{"compound": "Ru7Ir", "space_group": "Fmm2", "method": "r2SCAN meta-GGA", "lattice constant a [Å]": 5.417, "lattice constant b [Å]": 8.549, "lattice constant c [Å]": 9.378, "density [g/cm³]": 13.76, "mean distance to the nearest neighbour [Å]": 2.646}
{"compound": "tetradymite-type Bi2Se2Te", "system": "at a pressure of 6 GPa", "method": "r²SCAN+D3(BJ)", "lattice constant a [Å]": 4.115, "lattice constant c [Å]": 28.05, "density [g/cm³]": 8.520, "mean distance to the nearest neighbour [Å]": 2.886, "shortest distance from Se to its first shell of neighbours [Å]": 2.820, "longest distance from Se to its first shell of neighbours [Å]": 2.820, "expt.": "Bi2Se2Te (tetradymite structure, R-3m) at ambient pressure: density 7.94 g/cm³ (from X-ray cell); Bi2Se2Te (R-3m) at ambient pressure: a = 4.183, c = 29.137 Å (diffraction)"}
{"compound": "tetragonal InSc2YN4", "space_group": "I-4m2", "system": "under biaxial strain of -0.8% in the (001) plane", "method": "r2SCAN meta-GGA", "lattice constant a [Å]": 4.625, "lattice constant c [Å]": 9.346, "density [g/cm³]": 5.810, "mean distance to the nearest neighbour [Å]": 2.261, "shortest distance from Y to its first shell of neighbours [Å]": 2.315, "longest distance from Y to its first shell of neighbours [Å]": 2.416}
{"compound": "trigonal ordered PtS1.5Te0.5", "space_group": "P3m1", "system": "under biaxial strain of +3% in the (0001) plane", "method": "r²SCAN+D3(BJ)", "lattice constant a [Å]": 3.779, "lattice constant c [Å]": 9.620, "density [g/cm³]": 8.568, "mean distance to the nearest neighbour [Å]": 2.486, "shortest distance from Te to its first shell of neighbours [Å]": 2.606, "longest distance from Te to its first shell of neighbours [Å]": 2.606}
{"compound": "LN-type TiZnO3", "system": "+1.6% axial strain in the [1-100] direction", "method": "r2SCAN meta-GGA", "lattice constant a [Å]": 5.135, "lattice constant c [Å]": 13.70, "density [g/cm³]": 5.194, "mean distance to the nearest neighbour [Å]": 1.887, "shortest distance from O to its first shell of neighbours [Å]": 1.852, "longest distance from O to its first shell of neighbours [Å]": 2.264, "expt.": "unstrained TiZnO3 (R3c): a = 5.095, c = 13.718 Å (powder X-ray diffraction); unstrained TiZnO3 (R-3): density 5.12 g/cm³ (298 K)"}
{"compound": "tetragonal RuV", "space_group": "P4/nmm", "method": "r2SCAN meta-GGA", "lattice constant a [Å]": 2.940, "lattice constant c [Å]": 6.212, "density [g/cm³]": 9.402, "mean distance to the nearest neighbour [Å]": 2.482}
{"compound": "orthorhombic WHfB2", "space_group": "Amm2", "method": "r2SCAN meta-GGA", "lattice constant a [Å]": 3.158, "lattice constant b [Å]": 3.266, "lattice constant c [Å]": 8.822, "density [g/cm³]": 14.01, "mean distance to the nearest neighbour [Å]": 2.124}
{"compound": "wurtzite InAs", "space_group": "P63mc", "system": "+1% uniaxial strain along [11-20]", "method": "r2SCAN meta-GGA", "lattice constant a [Å]": 4.309, "lattice constant c [Å]": 7.071, "density [g/cm³]": 5.504, "mean distance to the nearest neighbour [Å]": 2.643, "shortest distance from As to its first shell of neighbours [Å]": 2.643, "longest distance from As to its first shell of neighbours [Å]": 2.653, "expt.": "unstrained InAs (F-43m): density 5.66 g/cm³ (300 K); unstrained InAs (wurtzite, P63mc): a = 4.274 Å"}
{"compound": "Cr3Si-type PtTi3", "system": "at a pressure of 3 GPa", "method": "r2SCAN meta-GGA", "lattice constant a [Å]": 4.994, "density [g/cm³]": 9.033, "mean distance to the nearest neighbour [Å]": 2.571, "shortest distance from Ti to its first shell of neighbours [Å]": 2.497, "longest distance from Ti to its first shell of neighbours [Å]": 3.058, "change in volume [%]": -1.695, "expt.": "PtTi3 (A15, Pm-3n) at ambient pressure: a = 5.034 Å"}
{"compound": "orthorhombic ordered NaBr0.25Cl0.75", "space_group": "Amm2", "method": "r2SCAN meta-GGA", "remark": "doubtful: two programs disagree under PBEsol", "lattice constant a [Å]": 4.615, "lattice constant b [Å]": 10.38, "lattice constant c [Å]": 10.65}
{"compound": "double perovskite La2MgGeO6", "method": "HSE06 hybrid DFT", "lattice constant a [Å]": 5.515, "lattice constant c [Å]": 13.29, "density [g/cm³]": 6.697, "mean distance to the nearest neighbour [Å]": 2.013, "shortest distance from La to its first shell of neighbours [Å]": 2.422, "longest distance from La to its first shell of neighbours [Å]": 2.422}
{"compound": "monoclinic HgAu2SiS3Te", "space_group": "Cm", "system": "under biaxial strain of +0.75% in the (001) plane", "method": "r2SCAN meta-GGA", "lattice constant a [Å]": 9.187, "lattice constant b [Å]": 7.781, "lattice constant c [Å]": 7.167, "density [g/cm³]": 6.886, "mean distance to the nearest neighbour [Å]": 2.307, "shortest distance from Te to its first shell of neighbours [Å]": 2.556}